Simulation summary

formula & symmetry & system & theory & result & measured \\
\hline
CdZn2S3 & R3 & N substituting for S (site 4 of 4), 1 in 12 & PET-OMat-S (machine-learned potential) & substitution energy 3.0 eV & - \\
thenardite-type Ag$_{2}$SO$_{4}$(001) surface & - & 6.1 Å film & PBE & electron affinity 4.8 eV & - \\
rhombohedral Bi & - & - & PBE & volume 37 Å³/atom & volume 35.07 Å³/atom (78 K, diffraction) \\
norsethite BaMgC$_{2}$O$_{6}$(11$\bar{2}$0) surface & #166 & 10.1 Å film & MACE-MPA-0 (machine-learned potential) & surface energy 0.8 J/m2 & - \\